{"compound": "NiSe", "space_group": "R-3m", "system": "on the lattice of NiTe", "method": "r2SCAN+rVV10", "mean nearest-neighbor separation [Å]": 2.298, "mean bond length between the Se site and its 4 nearest neighbours [Å]": 2.333}
{"compound": "2H-MoTe₂", "system": "+1% [112̄0] uniaxial strain, lateral dimensions fixed", "expt.": "MoTe2 (P63/mmc): smallest direct gap 1.06 eV (roughly, as the A exciton's energy, at an unstated temperature, by spectroscopic ellipsometry, on exfoliated multilayer flakes)", "method": "DFT-LDA", "computed minimum direct energy gap [eV]": 0.956}
{"compound": "hexagonal SeTe₂", "space_group": "P6₃mc", "system": "under 3 GPa", "method": "HSE06+D3(BJ)", "computed minimum direct energy gap [eV]": 0.588}
{"compound": "monoclinic BiCsLiRb", "space_group": "P2₁/m", "method": "HSE", "computed bandgap [eV]": 1.00}